tausonite (SrTiO3), P = 1.5 GPa
functional: PBEsol
remark: without LO-TO splitting
top zone-centre optical mode: 542 cm⁻¹
expt.: SrTiO3 (cubic perovskite, Pm-3m) at ambient pressure: highest zone-centre phonon = 544 cm⁻¹ (single crystal, 300 K, infrared ellipsometry)

TiSiC2 (#186)
functional: PET-OMat-S (machine-learned potential)
remark: without LO-TO splitting
top zone-centre optical mode: 780 cm⁻¹

BC2As (#25), +2% biaxial strain parallel to (100), zero out-of-plane strain
functional: PBEsol
remark: without LO-TO splitting
top zone-centre optical mode: 907 cm⁻¹

ordered Sc0.5Al0.5N (#156)
functional: PBEsol
remark: without LO-TO splitting
top zone-centre optical mode: 662 cm⁻¹